Calculated properties

[r2SCAN] Al6As4PSb (P3m1): cell volume per atom = 23.5 Å³/atom
[PBEsol] ordered Mg0.5Hg0.5PbP2 (I-4): cell volume per atom = 26.4 Å³/atom
[HSE06] LaLuAg2O2 (Imma): cell volume per atom = 19.9 Å³/atom
[PBEsol] ordered In0.8Ga0.2As0.8Sb0.2 (I-4m2), (001) plane strained biaxially by -0.75%: cell volume per atom = 28.0 Å³/atom
[SCAN] CGaLi (F-43m): cell volume per atom = 10.3 Å³/atom
[HISS] Sc4As3S (Cmmm): cell volume per atom = 19.6 Å³/atom
[r2SCAN] As2Hf2Se (P-3m1): cell volume per atom = 22.8 Å³/atom
[PET-OMAD-S (machine-learned potential)] MoPt2-type Pt2W, under 12 GPa: cell volume per atom = 14.4 Å³/atom
[PBEsol] Ba2TaSnO6 (P4/mmm), -1.5% uniaxial strain along [110]: cell volume per atom = 14.3 Å³/atom
[PBEsol] CMoTi (P31m): cell volume per atom = 12.3 Å³/atom
[GFN1-xTB (tight binding)] ordered Sn0.125Ge0.25Si0.625 (Pmm2), (100) plane strained biaxially by -2.4%: cell volume per atom = 23.1 Å³/atom
[PBEsol] Hf2Mo2V (R-3m): cell volume per atom = 16.8 Å³/atom
[HSE06] BiO2Y2 (I4/mmm), +1.5% [100] uniaxial strain: cell volume per atom = 20.2 Å³/atom
[SG4] CGaOY (R-3m): cell volume per atom = 13.4 Å³/atom
[PBEsol] InLuO7Si2 (C2): cell volume per atom = 12.3 Å³/atom
[HSE06] AsMnV (P4/nmm): cell volume per atom = 15.2 Å³/atom [expt.: volume = 14.97 Å³/atom (diffraction)]
[PET-OMat-S+D3(BJ) (machine-learned potential)] MgRhTiTl (F-43m): cell volume per atom = 16.6 Å³/atom
[PET-OMat-S+D3(BJ) (machine-learned potential)] CdK2S4Sn (I-4), under 1 GPa: cell volume per atom = 26.9 Å³/atom
[vdW-DF3-opt1] B2NiPd (Pmn21): cell volume per atom = 9.2 Å³/atom
[PET-OMat-S (machine-learned potential)] Ba4MgTe5 (I4/mmm): cell volume per atom = 41.7 Å³/atom
[PET-OMat-S (machine-learned potential)] AgInSn (Amm2) (remark: doubtful: it relaxed to a cell whose proportions differ from the given one's by over 8%): cell volume per atom = 23.9 Å³/atom
[HSE06] CGe4Si (P3m1), under 3 GPa: cell volume per atom = 18.1 Å³/atom
[PBEsol] ClLaO3S (P21/m): cell volume per atom = 22.2 Å³/atom
[PBEsol] LiSe3V (Cm): cell volume per atom = 24.0 Å³/atom